DFT-PBEsol gives Ni<sub>4</sub>PtCo<sub>4</sub> (I4/mmm) a volume of 10.9 Å³ per atom.
DFT-r2SCAN predicts that wurtzite CdSe (P6<sub>3</sub>mc) (-1.2% uniaxial strain parallel to [1-100]) has a volume of 28.8 Å³ per atom. Experimentally, unstrained CdSe (P63mc) has a volume of 28.05 Å³/atom (diffraction).
PET-OMat-S (machine-learned potential) gives Ga<sub>7</sub>P<sub>4</sub>Sb<sub>3</sub> (R3m) ((11-20) in-plane biaxial strain of -1.5%) a volume of 24.1 Å³ per atom.
GFN1-xTB (tight binding) predicts that Pb<sub>3</sub>HgSe<sub>2</sub>Te<sub>2</sub> (Cmmm) has a volume of 27.5 Å³ per atom.
rev-vdW-DF2 predicts that AlInCl<sub>6</sub> (C2) (+1% uniaxial strain parallel to [100]) has a volume of 24.5 Å³ per atom.
DFT-PBEsol predicts that Bi2S2Te (I4/mmm) has a volume of 26.8 Å³ per atom.
SevenNet-0 (machine-learned potential) gives Al<sub>5</sub>CoRh<sub>4</sub> (P4/mmm) a volume of 13.2 Å³ per atom.
mBEEF gives Pd<sub>8</sub>Ge (I4/mmm) a volume of 14.6 Å³ per atom.
PET-OMat-S (machine-learned potential) gives Sn<sub>2</sub>Cu<sub>3</sub>Sb (P4/mmm) a volume of 19.0 Å³ per atom.
DFT-r2SCAN predicts that Al4P3Sb (P-4m2) has a volume of 22.5 Å³ per atom.
SevenNet-0 (machine-learned potential) predicts that In2C3P6 (Cmmm) (remark: doubtful: it relaxed to a cell whose proportions differ from the given one's by over 8%) has a volume of 25.4 Å³ per atom.
DFT-r2SCAN gives Ta<sub>2</sub>ZrC<sub>3</sub> (I4/mmm) (-1.2% uniaxial strain parallel to [100]) a volume of 11.6 Å³ per atom.
DFT-r2SCAN predicts that TiRhCuSn (F-43m) has a volume of 15.3 Å³ per atom.
DFT-r2SCAN gives ScHfGa (P4/nmm) a volume of 20.9 Å³ per atom.
PET-OMat-S (machine-learned potential) gives hexagonal La2O3 (P-3m1) (-2% uniaxial strain along [11-20]) a volume of 16.6 Å³ per atom. Experimentally, unstrained La2O3 (Ia-3) has a volume of 18.62 Å³/atom (diffraction).
DFT-PBEsol predicts that Zr<sub>5</sub>Ge<sub>3</sub> (P6<sub>3</sub>/mcm) has a volume of 19.3 Å³ per atom.
r2SCAN+D3(BJ) gives Sb4S3 (R-3m) a volume of 26.2 Å³ per atom.
PET-OMAD-S (machine-learned potential) gives Ag<sub>2</sub>MgGeTe<sub>4</sub> (Ama2) a volume of 31.2 Å³ per atom.
PET-OMat-S (machine-learned potential) predicts that AgNiSn (F-43m) has a volume of 18.7 Å³ per atom.
DFT-r2SCAN gives CuPt<sub>5</sub>Co<sub>4</sub> (P4/mmm) a volume of 13.4 Å³ per atom.
PET-OMAD-S (machine-learned potential) predicts that Pd<sub>3</sub>Te<sub>8</sub> (R-3) (+2.4% uniaxial strain parallel to [0001]) has a volume of 24.8 Å³ per atom.
DFT-HSE06 predicts that AgRbSiCl<sub>6</sub> (P312) (under 2 GPa) has a volume of 26.9 Å³ per atom.
DFT-PBEsol gives Al<sub>2</sub>GaIn<sub>3</sub>N<sub>6</sub> (P1) a volume of 12.9 Å³ per atom.
MS-B86bl gives IrMoTaTi (F-43m) a volume of 15.6 Å³ per atom.